Calculations on SrCo2As2 [I4/mmm] with PBE yield a lattice constant a of 3.891 Å, a length of lattice vector c of 12.08 Å, a mass density of 6.452 g/cc, an average nearest-neighbor distance ⟨dNN⟩ of 2.514 Å and a minimum interatomic distance of 2.329 Å. In the lab, it shows a = 3.947, c = 11.773 Å (ThCr2Si2-type body-centred tetragonal, diffraction). With PBE, we obtain for CoNi2Si6 [P-3m1] a lattice constant a of 3.803 Å, a length of lattice vector c of 9.414 Å, a mass density of 4.857 g/cc, an average nearest-neighbor distance ⟨dNN⟩ of 2.314 Å and a minimum interatomic distance of 2.289 Å. Calculations on Zn substituting for Si (site 4 of 4) in HfTiIr2Si4 [Pm] (under +2% of biaxial strain in the (001) plane (on the ordered crystal's own axes), 6.25% Zn) with PBEsol yield a lattice constant a of 4.781 Å, a unit-cell parameter b of 3.942 Å, a length of lattice vector c of 6.269 Å, a mean dopant–neighbour distance over the 9 closest atoms of 2.638 Å and a ΔV_atom/V_atom of 0.222 %. With PBEsol, we obtain for Cu4Al3 [R-3m] a lattice constant a of 2.676 Å, a length of lattice vector c of 44.81 Å, a mass density of 6.007 g/cc, an average nearest-neighbor distance ⟨dNN⟩ of 2.550 Å and a minimum interatomic distance of 2.499 Å. In experiments on Cu4Al3 (ζ), the density is 5.6 g/cm³. Calculations on S substituting for As in Zr2Fe2AsI [R3m] (1 in 4) with PBE yield a lattice constant a of 4.218 Å, a length of lattice vector c of 20.88 Å, a mean dopant–neighbour distance over the 10 closest atoms of 2.760 Å and a ΔV_atom/V_atom of 0.038 %. With r2SCAN, we obtain for antimony substituting for rhodium (Sb(Rh)) in rhodium dioxide (RhO2) [P42/mnm] (1 in every 8 substituted) a lattice constant a of 4.521 Å, a length of lattice vector c of 3.103 Å, a mean dopant–neighbour distance over the 6 closest atoms of 1.977 Å and a ΔV_atom/V_atom of 1.800 %. With r2SCAN, we obtain for TiVGe4 [F222] a lattice constant a of 4.933 Å, a unit-cell parameter b of 8.509 Å and a length of lattice vector c of 8.651 Å. Calculations on chalcopyrite copper indium diselenide with PBEsol yield a lattice constant a of 5.769 Å and a length of lattice vector c of 11.58 Å. Measurements on CuInSe2 (I-42d) find a = 5.782, c = 11.564 Å (chalcopyrite).